Relaxed structures from a DFT study of Cd on Ta's site in SrBi2Ta2O9 (Cmc21)

They can include metastable forms and reference structures, such as a clean host or a free molecule. Learned potentials proposed many of the starting structures, and made any amorphous part.

A periodic cell (Bi36CdO162Sr18Ta35, charge -1), relaxed in r2SCAN:
252
Lattice="12.5713 8.3291 0 12.5713 -8.3291 0 0 0 -16.6749" pbc="T T T"
Sr 12.654 -6.924 -16.655
Bi 5.006 1.24 -16.605
Bi 7.602 -1.277 -16.297
Bi 17.589 -1.188 -16.271
Bi 17.634 4.308 -16.325
Bi 7.63 4.544 -16.311
Bi 20.175 1.572 -16.24
O 2.148 0.048 -15.695
O 10.413 -2.667 -15.55
O 14.728 -2.612 -15.588
O 22.875 0.101 -15.568
O 10.449 2.876 -15.541
O 14.716 2.865 -15.548
O 10.853 -5.464 -15.379
O 14.239 -5.351 -15.438
O 10.9 0.066 -15.392
O 14.256 0.083 -15.381
O 10.928 5.629 -15.377
O 14.285 5.594 -15.407
O 6.263 0.012 -15.233
O 6.322 -2.72 -15.105
O 18.851 -2.694 -15.063
O 18.878 0.093 -15.086
O 18.843 2.869 -15.103
O 5.713 2.539 -14.893
O 21.149 1.827 -14.151
O 12.394 -7.234 -14.093
O 12.567 -1.671 -14.094
O 8.627 -0.96 -14.142
O 16.522 -0.989 -14.096
O 4.641 1.851 -14.058
O 12.589 3.902 -14.101
O 8.652 4.597 -14.119
O 16.529 4.556 -14.078
Sr 12.608 -4.219 -13.951
Ta 10.48 -1.381 -14.014
Ta 14.669 -1.379 -14.016
Cd 2.37 1.443 -14.039
Sr 12.575 1.398 -13.978
Ta 23.06 1.377 -13.987
Ta 10.501 4.197 -14.013
Ta 14.677 4.166 -14.004
Sr 12.689 6.988 -13.965
Bi 7.572 -4.372 -13.528
Bi 5.013 -1.626 -13.52
Bi 20.157 -1.504 -13.463
Bi 7.459 1.202 -13.504
Bi 17.606 1.224 -13.506
Bi 17.542 -4.174 -13.291
O 10.42 -2.862 -12.752
O 14.698 2.644 -12.782
O 10.471 2.706 -12.757
O 14.726 -2.837 -12.746
O 2.202 -0.269 -12.732
O 22.904 -0.106 -12.747
O 10.83 -5.613 -12.592
O 10.884 -0.062 -12.623
O 14.248 -0.064 -12.611
O 14.271 5.413 -12.571
O 10.904 5.497 -12.614
O 14.254 -5.519 -12.5
O 6.312 -2.869 -12.31
O 6.244 -0.095 -12.325
O 18.882 -0.062 -12.302
O 18.854 2.688 -12.32
O 18.87 -2.777 -12.247
O 6.374 2.825 -12.239
O 8.613 1.013 -11.431
Sr 12.636 -6.945 -11.253
O 8.612 -4.548 -11.283
O 12.548 -3.872 -11.274
O 3.988 -1.858 -11.263
O 21.205 -1.788 -11.325
Ta 2.149 -1.394 -11.251
O 16.518 1.003 -11.323
O 12.552 1.636 -11.297
O 12.558 7.194 -11.308
O 16.561 -4.423 -11.23
Ta 10.465 -4.172 -11.221
Ta 14.652 -4.19 -11.225
Sr 12.568 -1.383 -11.189
Ta 10.463 1.384 -11.245
Ta 14.67 1.372 -11.234
Sr 12.566 4.155 -11.188
Ta 10.499 6.93 -11.228
Bi 7.534 -1.238 -10.737
Bi 17.607 -1.202 -10.703
Bi 5.068 1.59 -10.698
Bi 20.128 1.572 -10.73
Bi 17.601 4.339 -10.747
Bi 7.583 4.352 -10.7
O 10.418 -2.679 -9.965
O 14.623 -2.629 -9.964
O 2.127 0.079 -9.96
O 23.035 0.088 -9.97
O 10.398 2.864 -9.975
O 14.685 2.872 -9.991
O 10.894 -5.489 -9.833
O 14.287 -5.456 -9.778
O 10.828 0.068 -9.843
O 14.263 0.082 -9.821
O 10.862 5.604 -9.83
O 14.221 5.586 -9.81
O 6.278 0.101 -9.559
O 6.312 -2.695 -9.541
O 18.84 -2.688 -9.509
O 18.883 0.096 -9.528
O 6.342 2.868 -9.49
O 18.854 2.858 -9.525
O 3.964 1.759 -8.569
O 12.588 -7.184 -8.533
Ta 10.493 -6.926 -8.46
O 12.536 -1.608 -8.509
Ta 14.667 -1.381 -8.458
O 8.596 -1.006 -8.543
O 16.517 -1.001 -8.528
Ta 2.107 1.395 -8.45
O 21.213 1.779 -8.544
O 12.542 3.887 -8.515
Ta 14.666 4.193 -8.472
O 16.521 4.544 -8.539
O 8.621 4.572 -8.495
Sr 12.576 -4.143 -8.418
Ta 10.454 -1.379 -8.446
Sr 12.556 1.383 -8.422
Ta 10.473 4.171 -8.439
Sr 12.581 6.954 -8.434
Bi 7.558 -4.348 -7.977
Bi 17.618 -4.324 -7.953
Bi 5.019 -1.581 -7.956
Bi 17.606 1.218 -7.955
Bi 20.13 -1.568 -7.941
Bi 7.551 1.209 -7.943
O 10.433 -2.87 -7.191
O 14.672 -2.874 -7.202
O 2.126 -0.104 -7.205
O 23.043 -0.087 -7.195
O 10.42 2.681 -7.191
O 14.666 2.675 -7.209
O 10.888 -5.615 -7.056
O 10.841 -0.057 -7.054
O 10.886 5.493 -7.053
O 14.26 5.481 -7.05
O 14.285 -5.633 -7.032
O 14.245 -0.061 -7.049
O 6.302 -2.884 -6.777
O 18.848 -2.871 -6.753
O 6.26 -0.096 -6.769
O 18.873 -0.088 -6.755
O 18.85 2.689 -6.761
O 6.303 2.681 -6.744
O 8.627 -4.58 -5.77
O 16.526 -4.532 -5.759
O 3.953 -1.787 -5.784
O 21.202 -1.769 -5.773
O 8.604 0.994 -5.754
O 16.517 1.005 -5.774
Ta 10.474 -4.186 -5.667
Ta 14.676 -4.18 -5.67
O 12.564 -3.924 -5.746
Sr 12.559 -1.397 -5.652
Ta 10.463 1.376 -5.664
Ta 14.666 1.376 -5.695
O 12.548 1.639 -5.747
Sr 12.575 4.152 -5.651
Ta 10.482 6.932 -5.673
Ta 14.676 6.929 -5.675
O 12.578 7.188 -5.741
Sr 12.574 -6.95 -5.64
Bi 7.559 -1.219 -5.204
Bi 17.6 -1.215 -5.189
Bi 5.048 1.562 -5.176
Bi 20.135 1.56 -5.183
Bi 7.553 4.322 -5.174
Bi 17.625 4.297 -5.217
O 2.135 0.118 -4.458
O 10.432 -2.686 -4.427
O 14.676 -2.667 -4.444
O 23.025 0.088 -4.418
O 10.427 2.865 -4.416
O 14.688 2.872 -4.436
O 10.872 -5.494 -4.266
O 14.274 -5.485 -4.266
O 10.86 0.063 -4.278
O 14.249 0.073 -4.285
O 10.875 5.61 -4.278
O 14.276 5.622 -4.274
O 6.317 -2.712 -4.022
O 18.867 -2.662 -4.005
O 6.289 0.083 -4.01
O 18.888 0.072 -3.976
O 6.329 2.846 -3.975
O 18.846 2.843 -3.993
O 12.56 -7.21 -2.98
O 12.543 -1.627 -2.989
O 8.617 -0.979 -3.008
O 16.517 -1.007 -3.01
O 21.202 1.771 -3.002
O 12.57 3.892 -2.998
O 8.624 4.545 -2.993
O 16.521 4.554 -2.987
Ta 10.484 -6.941 -2.875
Ta 14.663 -6.941 -2.889
Sr 12.573 -4.155 -2.858
Ta 10.473 -1.388 -2.891
Ta 14.669 -1.369 -2.912
Sr 12.565 1.383 -2.871
O 3.951 1.752 -2.928
Ta 10.474 4.176 -2.89
Ta 14.664 4.163 -2.903
Sr 12.571 6.936 -2.873
Bi 5.026 -1.658 -2.477
Bi 20.093 -1.545 -2.473
Bi 7.582 1.183 -2.453
Bi 7.576 -4.381 -2.389
Bi 17.612 1.202 -2.389
Bi 17.591 -4.377 -2.347
O 10.406 -2.883 -1.662
O 14.641 -2.858 -1.693
O 2.1 -0.16 -1.724
O 22.952 -0.134 -1.656
O 14.708 2.67 -1.652
O 10.452 2.677 -1.639
O 10.888 -5.649 -1.477
O 14.251 -5.628 -1.506
O 10.874 -0.071 -1.497
O 14.266 -0.064 -1.504
O 10.887 5.472 -1.496
O 14.218 5.454 -1.517
O 6.289 -0.13 -1.262
O 6.308 -2.899 -1.231
O 18.887 -2.893 -1.228
O 18.86 -0.135 -1.221
O 6.265 2.575 -1.181
O 18.839 2.68 -1.201
O 16.522 -4.538 -0.317
O 3.987 -1.777 -0.27
O 8.627 -4.576 -0.234
O 12.535 -3.878 -0.232
O 8.635 0.958 -0.224
O 16.522 0.968 -0.202
O 12.581 1.635 -0.2
O 12.517 7.205 -0.19
Ta 10.496 -4.181 -0.104
Ta 14.693 -4.162 -0.124
O 21.215 -1.937 -0.144
Sr 12.583 -1.389 -0.089
Ta 10.468 1.372 -0.111
Ta 14.669 1.373 -0.115
Sr 12.581 4.143 -0.081
Ta 10.53 6.947 -0.1
Ta 14.714 6.906 -0.135

A periodic cell (Bi36CdO162Sr18Ta35, charge +1), relaxed in r2SCAN:
252
Lattice="12.5713 8.3291 0 12.5713 -8.3291 0 0 0 -16.6749" pbc="T T T"
Bi 5.12 1.503 -16.523
Bi 7.538 -1.234 -16.288
Bi 17.561 -1.14 -16.33
Bi 20.178 1.598 -16.257
Bi 17.614 4.328 -16.31
Bi 7.555 4.35 -16.307
O 14.225 -5.466 -15.537
O 10.432 -2.696 -15.512
O 22.889 0.064 -15.522
O 10.472 2.841 -15.508
O 14.263 5.432 -15.493
O 10.857 -5.508 -15.4
O 14.688 -2.738 -15.444
O 10.901 0.043 -15.396
O 14.241 -0.01 -15.422
O 14.682 2.718 -15.374
O 10.873 5.588 -15.402
O 2.302 -0.277 -15.296
O 6.25 0.125 -15.158
O 6.291 -2.677 -15.103
O 18.809 -2.726 -15.061
O 18.902 0.045 -15.083
O 6.2 2.864 -15.107
O 18.84 2.857 -15.094
O 8.631 -0.961 -14.16
Cd 14.706 -6.911 -14.056
O 16.523 -1.002 -14.125
O 21.15 1.825 -14.133
O 8.615 4.532 -14.138
O 16.534 4.504 -14.103
Sr 12.587 6.902 -14.058
O 12.406 -7.295 -14.049
Sr 12.589 -4.186 -14.024
O 12.565 -1.663 -14.028
Ta 10.484 -1.385 -14.01
Ta 14.677 -1.385 -13.991
Sr 12.575 1.399 -14.001
Ta 23.052 1.373 -13.995
O 12.565 3.929 -14.025
Ta 10.463 4.166 -14.02
Ta 14.681 4.165 -14.019
Bi 17.69 -4.194 -13.612
Bi 20.094 -1.517 -13.564
Bi 7.547 1.162 -13.565
Bi 7.566 -4.393 -13.515
Bi 5.001 -1.617 -13.471
Bi 17.607 1.201 -13.518
O 10.409 -2.849 -12.72
O 22.872 -0.08 -12.697
O 14.268 0.014 -12.658
O 10.458 2.704 -12.728
O 14.319 5.611 -12.699
O 10.844 -5.59 -12.616
O 14.204 -5.418 -12.602
O 14.77 -2.743 -12.593
O 10.862 -0.05 -12.622
O 14.663 2.802 -12.598
O 10.852 5.515 -12.621
O 18.873 -2.903 -12.366
O 6.359 -0.199 -12.415
O 6.127 2.542 -12.389
O 6.294 -2.907 -12.282
O 18.87 -0.119 -12.321
O 3.837 0.696 -12.295
O 18.847 2.654 -12.316
O 2.494 0.24 -12.168
O 12.672 7.261 -11.455
O 8.603 1.001 -11.359
Sr 12.58 -6.917 -11.278
O 8.615 -4.587 -11.288
O 3.923 -1.903 -11.262
O 16.519 0.982 -11.317
O 12.56 1.599 -11.271
Sr 12.546 4.088 -11.276
Ta 10.467 -4.174 -11.222
Ta 14.654 -4.222 -11.227
O 12.541 -3.883 -11.226
O 21.207 -1.787 -11.197
Sr 12.573 -1.39 -11.206
Ta 10.447 1.362 -11.234
Ta 14.663 1.365 -11.218
Ta 10.475 6.919 -11.239
O 16.527 -4.685 -11.117
Ta 14.639 6.794 -11.112
Bi 7.507 -1.22 -10.782
Bi 17.565 -1.184 -10.694
Bi 20.122 1.572 -10.741
Bi 5.048 1.745 -10.676
Bi 17.596 4.322 -10.742
Bi 7.654 4.429 -10.665
O 10.452 2.865 -9.975
O 14.211 -5.585 -9.856
O 10.399 -2.698 -9.937
O 14.266 0.002 -9.863
O 23.152 0.053 -9.94
O 14.167 5.452 -9.861
O 10.986 5.605 -9.866
O 10.883 -5.521 -9.831
O 14.64 -2.764 -9.842
O 10.828 0.046 -9.834
O 14.675 2.755 -9.83
O 2.032 -0.188 -9.672
O 6.183 0.158 -9.679
O 6.281 -2.679 -9.528
O 18.869 -2.644 -9.531
O 18.851 0.114 -9.531
O 6.347 2.946 -9.512
O 18.855 2.858 -9.517
O 3.941 1.69 -8.81
O 16.518 -1.011 -8.559
O 8.668 4.628 -8.627
Ta 14.609 -6.962 -8.45
Ta 10.46 -6.929 -8.453
O 12.546 -1.612 -8.489
O 8.578 -0.983 -8.495
O 21.192 1.717 -8.549
Ta 10.524 4.168 -8.452
O 16.496 4.558 -8.531
O 12.61 -7.179 -8.425
Sr 12.578 -4.143 -8.436
Ta 10.426 -1.377 -8.446
Ta 14.658 -1.39 -8.448
Sr 12.559 1.351 -8.44
O 12.554 3.866 -8.44
Ta 14.668 4.13 -8.394
Sr 12.552 6.96 -8.393
Bi 7.525 -4.312 -7.968
Bi 4.971 -1.585 -7.957
Bi 17.61 1.232 -7.955
Bi 17.641 -4.242 -7.912
Bi 20.136 -1.497 -7.949
Bi 7.561 1.208 -7.896
O 10.445 -2.859 -7.171
O 23.034 -0.087 -7.177
O 10.384 2.701 -7.197
O 10.861 -5.615 -7.062
O 14.373 -5.55 -7.101
O 14.676 -2.775 -7.074
O 10.849 -0.052 -7.056
O 14.264 0.001 -7.079
O 10.865 5.499 -7.054
O 14.262 5.561 -7.102
O 2.183 0.061 -6.985
O 14.703 2.763 -7.045
O 6.275 -2.88 -6.776
O 18.886 -2.851 -6.776
O 6.24 -0.106 -6.795
O 18.87 -0.072 -6.758
O 6.281 2.684 -6.761
O 18.84 2.698 -6.757
O 8.614 -4.558 -5.758
O 3.947 -1.814 -5.778
O 8.595 1.015 -5.815
Sr 12.582 -6.938 -5.65
O 16.556 -4.475 -5.723
Ta 10.463 -4.188 -5.673
Ta 14.688 -4.182 -5.658
O 12.571 -3.96 -5.742
O 21.194 -1.758 -5.748
Sr 12.548 -1.421 -5.677
O 16.515 0.986 -5.711
Ta 10.471 1.376 -5.674
O 12.532 1.643 -5.746
Ta 10.475 6.931 -5.661
O 12.585 7.193 -5.735
Ta 14.669 1.344 -5.641
Sr 12.573 4.149 -5.643
Ta 14.673 6.927 -5.643
Bi 7.52 -1.241 -5.21
Bi 17.593 -1.197 -5.162
Bi 5.03 1.589 -5.154
Bi 20.125 1.573 -5.175
Bi 17.601 4.314 -5.194
Bi 7.587 4.356 -5.138
O 10.445 -2.7 -4.407
O 23.044 0.078 -4.395
O 10.421 2.862 -4.407
O 14.3 -5.573 -4.326
O 10.865 -5.505 -4.275
O 14.629 -2.769 -4.312
O 14.204 -0.004 -4.311
O 10.827 0.062 -4.281
O 14.662 2.757 -4.287
O 14.259 5.53 -4.318
O 10.888 5.604 -4.279
O 2.126 -0.047 -4.233
O 6.299 -2.705 -4.016
O 18.86 -2.669 -3.979
O 6.288 0.107 -4.023
O 18.874 0.098 -3.976
O 18.837 2.849 -3.97
O 6.329 2.873 -3.973
O 8.593 -0.982 -2.993
O 16.504 -1.022 -3.03
O 3.962 1.772 -2.952
O 21.195 1.76 -2.991
O 12.556 3.886 -2.953
O 8.627 4.558 -3
O 16.515 4.572 -2.974
O 12.576 -7.18 -2.947
Ta 10.477 -6.93 -2.885
Ta 14.677 -6.924 -2.861
Sr 12.572 -4.148 -2.889
O 12.52 -1.616 -2.943
Ta 10.455 -1.393 -2.892
Ta 14.656 -1.37 -2.894
Sr 12.552 1.381 -2.876
Ta 10.483 4.172 -2.885
Ta 14.658 4.177 -2.869
Sr 12.576 6.962 -2.876
Bi 7.575 1.165 -2.473
Bi 7.573 -4.344 -2.383
Bi 17.606 -4.299 -2.427
Bi 4.984 -1.64 -2.421
Bi 20.121 -1.549 -2.394
Bi 17.633 1.248 -2.418
O 14.261 -5.517 -1.572
O 10.377 -2.866 -1.634
O 14.628 -2.754 -1.556
O 23.021 -0.097 -1.619
O 10.447 2.695 -1.611
O 14.205 5.536 -1.562
O 10.871 -5.617 -1.496
O 10.844 -0.058 -1.497
O 2.102 0.032 -1.456
O 14.27 0.002 -1.541
O 14.711 2.776 -1.498
O 10.88 5.5 -1.504
O 6.319 -2.861 -1.222
O 18.862 -2.884 -1.213
O 18.857 -0.101 -1.222
O 6.232 -0.035 -1.209
O 6.313 2.673 -1.235
O 18.846 2.694 -1.206
O 16.546 -4.501 -0.279
O 3.951 -1.858 -0.329
O 8.614 -4.581 -0.21
O 12.518 -3.884 -0.211
O 21.186 -1.851 -0.191
O 16.52 0.948 -0.159
O 8.614 1.005 -0.188
O 12.579 1.618 -0.181
Sr 12.591 -6.933 -0.088
Ta 10.491 -4.18 -0.107
Ta 14.704 -4.167 -0.126
Sr 12.58 -1.398 -0.11
Ta 10.459 1.355 -0.111
Ta 14.659 1.355 -0.097
Sr 12.554 4.128 -0.119
Ta 10.465 6.927 -0.107
Ta 14.688 6.911 -0.079
O 12.562 7.2 -0.106

A periodic cell (Bi36CdO162Sr18Ta35, charge +3), relaxed in r2SCAN:
252
Lattice="12.5713 8.3291 0 12.5713 -8.3291 0 0 0 -16.6749" pbc="T T T"
Bi 17.543 -1.168 -16.35
Bi 7.569 4.321 -16.384
Bi 17.618 4.26 -16.387
Bi 7.468 -1.213 -16.329
Bi 20.182 1.561 -16.256
Bi 4.974 1.737 -16.25
O 14.124 -5.45 -15.546
O 10.419 -2.7 -15.519
O 14.709 -2.671 -15.526
O 22.951 0.07 -15.527
O 10.481 2.853 -15.499
O 14.789 2.874 -15.505
O 10.912 -5.495 -15.396
O 2.802 -0.14 -15.42
O 10.839 0.059 -15.387
O 14.275 0.077 -15.386
O 10.881 5.586 -15.408
O 14.283 5.592 -15.422
O 6.244 -2.705 -15.123
O 18.909 -0.034 -15.086
O 6.496 2.821 -15.096
O 18.85 2.806 -15.083
O 18.721 -2.861 -15.009
O 6.103 -0.053 -15.01
O 4.089 2.531 -14.275
O 12.493 -7.34 -14.088
O 12.554 -1.606 -14.131
O 16.514 -0.992 -14.076
O 3.142 -0.622 -14.092
O 21.213 1.807 -14.118
O 12.631 3.939 -14.068
O 8.628 4.55 -14.103
Ta 10.564 -6.949 -13.997
Cd 14.736 -6.816 -13.959
Sr 12.604 -4.152 -13.978
Ta 10.49 -1.396 -14.008
Ta 14.665 -1.362 -14.016
O 8.62 -1.04 -14.04
Sr 12.563 1.398 -13.994
Ta 10.446 4.173 -14.013
Ta 14.682 4.187 -14.002
O 16.531 4.769 -14.034
Sr 12.548 6.873 -14.039
Bi 5.114 -1.646 -13.561
Bi 20.069 -1.526 -13.596
Bi 7.628 -4.471 -13.516
Bi 17.956 -4.422 -13.475
Bi 7.644 1.045 -13.495
Bi 17.593 1.148 -13.495
O 10.521 -2.868 -12.732
O 14.552 -2.78 -12.713
O 22.947 -0.088 -12.714
O 10.485 2.709 -12.732
O 14.755 2.724 -12.736
O 10.91 -5.601 -12.613
O 10.895 -0.054 -12.623
O 14.265 -0.013 -12.629
O 10.89 5.518 -12.611
O 14.27 5.508 -12.594
O 14.089 -5.524 -12.443
O 6.303 -2.915 -12.315
O 18.864 -2.893 -12.337
O 6.25 -0.183 -12.346
O 18.893 -0.131 -12.314
O 6.459 2.6 -12.26
O 18.847 2.655 -12.28
O 16.581 -4.397 -11.698
O 3.894 -1.472 -11.732
O 12.782 7.341 -11.504
O 8.645 -4.586 -11.367
O 8.644 0.952 -11.378
Ta 14.713 -4.173 -11.282
O 16.538 0.991 -11.332
O 12.584 1.634 -11.3
Ta 10.497 -4.17 -11.216
O 21.17 -1.744 -11.234
Sr 12.603 -1.398 -11.213
Ta 22.975 -1.411 -11.246
Ta 10.492 1.355 -11.232
Ta 14.682 1.373 -11.229
Sr 12.57 4.111 -11.225
Ta 14.633 6.855 -11.155
Sr 12.563 -6.889 -11.144
O 12.569 -3.886 -11.13
Bi 7.578 -1.316 -10.691
Bi 17.572 -1.23 -10.663
Bi 20.142 1.492 -10.727
Bi 17.684 4.204 -10.74
Bi 5.078 1.472 -10.645
Bi 7.609 4.29 -10.598
O 2.22 0.166 -10.108
O 10.371 -2.68 -9.968
O 14.765 -2.639 -9.976
O 23.144 0.05 -9.953
O 10.45 2.861 -9.974
O 14.7 2.896 -9.984
O 10.985 5.63 -9.874
O 10.844 -5.502 -9.815
O 14.5 -5.409 -9.768
O 10.879 0.057 -9.833
O 14.296 0.088 -9.82
O 14.356 5.658 -9.785
O 6.307 -2.733 -9.551
O 6.298 0.046 -9.567
O 18.843 -2.704 -9.518
O 18.875 0.077 -9.523
O 18.875 2.826 -9.547
O 6.319 2.859 -9.504
O 12.658 -7.146 -8.562
O 12.58 -1.646 -8.553
O 8.675 4.571 -8.585
Ta 14.679 -1.409 -8.471
O 8.62 -1.02 -8.544
O 16.537 -0.987 -8.532
Ta 2.165 1.402 -8.455
O 4.049 1.648 -8.515
O 21.208 1.685 -8.533
O 12.602 3.921 -8.545
Ta 10.541 4.176 -8.461
O 16.556 4.483 -8.499
Ta 10.488 -6.938 -8.449
Sr 12.625 -4.185 -8.44
Ta 10.483 -1.39 -8.45
Sr 12.573 1.374 -8.425
Ta 14.723 4.108 -8.393
Sr 12.572 6.968 -8.356
Bi 7.582 -4.359 -7.914
Bi 17.626 -4.347 -7.891
Bi 5.034 -1.601 -7.904
Bi 20.124 -1.549 -7.938
Bi 7.582 1.178 -7.896
Bi 17.602 1.195 -7.927
O 10.488 -2.867 -7.182
O 14.7 -2.872 -7.187
O 2.134 -0.125 -7.218
O 23.113 -0.085 -7.173
O 14.709 2.646 -7.182
O 10.489 2.718 -7.187
O 10.904 -5.629 -7.063
O 10.877 -0.057 -7.065
O 10.892 5.508 -7.067
O 14.285 5.464 -7.051
O 14.364 -5.641 -7.041
O 14.251 -0.075 -7.05
O 6.335 -2.902 -6.753
O 6.275 -0.118 -6.755
O 18.875 -2.887 -6.749
O 18.881 -0.104 -6.743
O 6.341 2.679 -6.717
O 18.866 2.664 -6.745
O 8.65 -4.57 -5.795
O 12.594 -3.958 -5.753
O 3.978 -1.791 -5.792
O 21.203 -1.74 -5.772
O 8.633 1.011 -5.801
O 16.523 0.96 -5.755
O 16.561 -4.506 -5.728
Ta 10.503 -4.194 -5.676
Ta 14.699 -4.18 -5.66
Ta 14.667 1.298 -5.673
Ta 10.493 1.373 -5.663
O 12.569 1.638 -5.744
Ta 10.476 6.924 -5.663
Ta 14.694 6.916 -5.665
O 12.61 7.171 -5.719
Sr 12.605 -6.954 -5.648
Sr 12.558 -1.427 -5.646
Sr 12.567 4.146 -5.641
Bi 7.571 -1.235 -5.152
Bi 17.603 -1.243 -5.169
Bi 5.045 1.546 -5.161
Bi 20.138 1.522 -5.174
Bi 17.649 4.293 -5.17
Bi 7.563 4.311 -5.148
O 10.473 -2.709 -4.407
O 14.665 -2.693 -4.403
O 23.058 0.066 -4.393
O 14.711 2.828 -4.416
O 10.435 2.851 -4.39
O 10.888 -5.517 -4.281
O 14.304 -5.523 -4.291
O 2.164 0.028 -4.342
O 14.235 0.045 -4.276
O 10.866 0.052 -4.287
O 10.873 5.591 -4.286
O 14.298 5.576 -4.294
O 6.34 -2.72 -3.982
O 18.863 -2.693 -3.966
O 6.287 0.093 -3.992
O 18.884 0.07 -3.976
O 18.872 2.826 -3.973
O 6.325 2.852 -3.961
O 12.61 -7.208 -2.962
O 8.618 -0.987 -3.012
O 16.523 -1.001 -3.012
O 21.214 1.736 -2.968
O 3.972 1.792 -2.972
O 12.579 3.888 -2.983
Ta 14.686 4.114 -2.953
O 16.53 4.522 -2.961
Ta 10.498 -6.933 -2.886
Ta 14.69 -6.91 -2.869
Sr 12.581 -4.141 -2.884
O 12.548 -1.615 -2.934
Ta 10.467 -1.392 -2.885
Ta 14.677 -1.376 -2.881
Sr 12.552 1.373 -2.853
Ta 10.481 4.172 -2.879
O 8.633 4.55 -2.939
Sr 12.556 6.947 -2.924
Bi 7.609 -4.384 -2.374
Bi 17.593 -4.327 -2.418
Bi 5.045 -1.613 -2.417
Bi 20.099 -1.545 -2.411
Bi 7.522 1.203 -2.401
Bi 17.622 1.222 -2.43
O 14.255 -5.548 -1.565
O 10.369 -2.866 -1.636
O 14.689 -2.825 -1.636
O 23.086 -0.094 -1.615
O 10.468 2.708 -1.591
O 14.704 2.717 -1.596
O 14.199 5.501 -1.565
O 10.899 -5.61 -1.511
O 10.84 -0.045 -1.492
O 14.289 -0.029 -1.507
O 10.923 5.515 -1.5
O 2.168 0.026 -1.439
O 6.35 -2.895 -1.184
O 18.836 -2.841 -1.172
O 6.257 -0.11 -1.206
O 18.845 -0.101 -1.218
O 6.317 2.737 -1.19
O 18.851 2.684 -1.197
O 3.944 -2.011 -0.367
O 16.521 -4.58 -0.272
O 12.536 -3.838 -0.253
O 8.644 -4.629 -0.209
O 21.193 -1.779 -0.175
O 16.532 0.937 -0.175
O 8.592 1.015 -0.153
O 12.594 1.619 -0.152
Ta 14.678 6.789 -0.222
Sr 12.573 -6.938 -0.115
Ta 10.503 -4.176 -0.106
Ta 14.659 -4.17 -0.11
Sr 12.576 -1.359 -0.094
Ta 10.44 1.36 -0.101
Ta 14.678 1.38 -0.103
Sr 12.555 4.116 -0.097
Ta 10.458 6.929 -0.108
O 12.654 7.232 -0.069
